DFT (LDA) run on Be5ZnO6 [Cm], neutral O self-interstitial (O_i), 36-site supercell finished: largest shift of a host atom = 0.658 Å
DFT-PBEsol run on NiAl, (110) film, thickness ≈ 10 Å, In substituted for the outermost Al finished: work function = 4.21 eV
DFT-PBE run on Ba2NbTiO6 [P4/mmm], K substituting for Ba, 1 in 6 finished: lattice constant a = 4.082 Å, lattice constant c = 8.131 Å, mean distance from the doped site to its 12 nearest neighbours = 2.898 Å, change in volume per atom = -0.628 %
hybrid DFT (HSE06) run on LiSbSn2O6 [R3], neutral Sn vacancy (site 1 of 2), 30-atom cell (remark: doubtful: the step to a band edge, which was taken from another method's bands, may not hold here) finished: calculated gap between filled and empty levels = 0.000 eV
DFT (LDA) run on LiGa3 [Pm-3m], Hf-for-Li substitution (Hf_Li), sublattice concentration 1/8 (remark: doubtful: it includes the strain energy of another functional's geometry) finished: substitution energy = -0.72 eV
HSEsol run on Al5P2As3(11-20) slab [R3m], 8.0 Å thick finished: calculated band gap = 1.88 eV
PBE+D3(BJ) run on TaMo2SnSe4S4 [P3m1] finished: formation energy = -0.65 eV/atom
DFT-PBEsol run on cubic Cs3AlF6 finished: volume = 19.6 Å³/atom; vs lab value: volume = 20.26 Å³/atom (diffraction)
PBE+D3(BJ) run on Na2Sr2CS [P-6] finished: calculated widest gap near the Fermi level = 0.307 eV, calculated gap between filled and empty levels = 0.046 eV
DFT-PBE run on MoWSi4 [Cmmm] (remark: doubtful: it includes the strain energy of another functional's geometry) finished: energy of mixing from WSi2 and MoSi2 in the I4/mmm structure = -1.606 meV/atom
DFT-PBE run on Pb3ZrTi2O9 [Pmm2], neutral O vacancy (V_O) (site 4 of 6), 30-site supercell finished: mean outward shift of the defect site's first shell of neighbours = 0.118 Å, largest shift of a host atom = 0.229 Å
DFT-PBEsol run on Li4AgCl5(1 0 0) slab [I4/mmm], 3.7 Å thick finished: ionization energy = 5.92 eV
DFT-PBEsol run on TaNbN2(11-20) slab [P-6m2], 5.9 Å thick finished: surface energy = 3.28 J/m2
DFT-PBEsol run on Si5GeSn4 [R3m], P substituting for Si (site 4 of 5), 6.67% P finished: lattice constant a = 4.179 Å, lattice constant c = 50.96 Å, mean distance from the doped site to its 4 nearest neighbours = 2.524 Å, change in volume per atom = -0.294 %
DFT (r2SCAN) run on In, (001) film, about 9 Å thick finished: density of states within about 0.2 eV of the Fermi level = 0.525 states/eV per atom
DFT-PBEsol run on Ge3C [P63mc] finished: lattice constant a = 3.595 Å, lattice constant c = 12.23 Å
DFT-PBEsol run on theta-Al2O3(1 1 0) slab, 11.3 Å thick finished: calculated band gap = 2.74 eV; vs lab value: bulk Al2O3 (θ, C2/m): band gap = 7.4 eV
DFT (r2SCAN) run on W2MoGe2Si4 [Imm2] (remark: doubtful) finished: density of states within about 0.2 eV of the Fermi level = 0.091 states/eV per atom
DFT-PBEsol run on FeB(0 0 1) slab [Cmcm], 7.4 Å thick finished: mean distance to the nearest neighbour = 1.932 Å, distance between the film's outermost nuclei = 5.833 Å, shortest distance between two atoms = 1.781 Å
DFT-PBE run on CdHgSTe(11-20) slab [R3m], 6.7 Å thick finished: electron affinity = 4.44 eV
PBE+D3(BJ) run on Al4Se3S [P3m1], neutral Al vacancy (V_Al) (site 1 of 4), 32-atom supercell, referenced to the pure elements finished: formation energy = 2.74 eV
DFT-PBE run on perovskite BaSnO3 finished: calculated band gap = 0.84 eV; vs lab value: band gap = 3.17 eV (cubic perovskite, single crystal, 5 K, optical absorption)
DFT-PBE run on MgZnO2 [P3m1], neutral Mg vacancy (V_Mg) (site 3 of 4), 48-atom supercell, referenced to the pure elements (remark: doubtful: it includes the strain energy of another functional's geometry) finished: formation energy = 8.53 eV
HSE06@PBE run on SnGeSSe(11-20) slab [R3m], 4.0 Å thick finished: ionization energy = 5.22 eV